DFT results

MACE-MPA-0 (machine-learned potential) gives Sc2MgC (space group R-3m, rhombohedral) an incompressibility of 51 GPa.
PET-OMat-S (machine-learned potential) predicts that Ga7P4N3 (space group R3m, rhombohedral) has a volume of 17 Å^3/atom.
rVV10 predicts that ordered AlSe0.5S0.5 (space group P3m1, trigonal) (lattice fixed to that of Ga2SeS) (remark: without LO-TO splitting) has a maximum zone-center phonon frequency (no LO-TO splitting) of 454 1/cm.
r²SCAN+rVV10 predicts that ordered Sn0.5Ge0.5Se0.75Te0.25 (space group Pm, monoclinic) (under uniaxial strain of +3% in the [010] direction) has a maximum distance from Ge to its first-shell neighbors of 2.779 angstrom and a mean lateral strain ε_lat of -1.203 %.
r²SCANh predicts that AgTbTe2 (space group P-421m, tetragonal) has a volume of 30 Å^3/atom.
DFT-HSE06 gives rock salt GaTe ((001) in-plane biaxial strain of +1.5%) a calculated electronic band gap of 0.0 eV. When unstrained GaTe (C2/m) is measured, the band gap is 1.66 eV (298 K).
DFT-r2SCAN gives InAl2P2As (space group Imm2) an effective mass of electrons of 0.34 m_e.
HISS gives ZrCo2In (space group Immm) a density of states within about 0.4 eV of the Fermi energy of 0.304 states/eV per atom, a spin polarisation near the Fermi level of -37.86 % and a maximum spin magnetic moment on a single atom of 1.903 Bohr magnetons.
LAK gives Bi4Te3O4 (space group Amm2, orthorhombic) a density of states within about 0.4 eV of the Fermi energy of 0.131 states/eV per atom.
SG4 predicts that AuCd-type PtNb has a frequency of the lowest Γ-point optical mode (negative values denote imaginary frequencies) of 92.95 1/cm.
PET-OMat-S (machine-learned potential) gives In2B2N2SbAs (space group Cm) a volume of 17 Å^3/atom.
vdW-DF gives AuCa2As (space group Fm-3m, cubic) a ΔH_f of -1.1 eV per atom.
DFT-r2SCAN gives In3AuBa (space group I4mm, tetragonal) a ρ(300 K) of 18 uOhm cm.
AM05 predicts that Sr2BaO3 (space group Immm, orthorhombic) has a volume of 18 Å^3/atom.
DFT-PBEsol predicts that In2Al2AsBi3 (space group P-4m2, tetragonal) has a volume of 32 Å^3/atom.
HSE06+D3(BJ) predicts that 3R-NbSe2 has a volume of 20 Å^3/atom. In the lab, it shows a volume of 21.62 Å³/atom (diffraction).